First-principles data

## Rb$_4$H$_2$O$_2$BrCl in Pm
HSEsol results
volume per atom: 25 Å³ per atom

## Pt4Pb in I4/m
DFT (PBEsol) results
volume per atom: 17 Å³ per atom

## In$_2$Ga$_3$NAs$_4$ in R3m, under biaxial strain of +2% in the (0001) plane
DFT (PBEsol) results
volume per atom: 23 Å³ per atom

## Cu$_2$Zn$_4$GeSi in P$\bar{6}$m2
r2SCAN meta-GGA results
volume per atom: 15 Å³ per atom

## rhombohedral barium titanium oxide, uniaxial strain ∥ [11$\bar{2}$0]: +0.5%
r2SCAN meta-GGA results
volume per atom: 13 Å³ per atom
lab value: unstrained BaTiO3 (R3m): volume = 12.83 Å³/atom (diffraction)

## Ca2Zn3Se3TeS in Cm
r2SCAN meta-GGA results
volume per atom: 26 Å³ per atom

## MgPb$_7$SSe$_7$ in P3m1
DFT (PBEsol) results
volume per atom: 33 Å³ per atom

## In2PbGeTe2 in Cm
DFT-LDA results
volume per atom: 33 Å³ per atom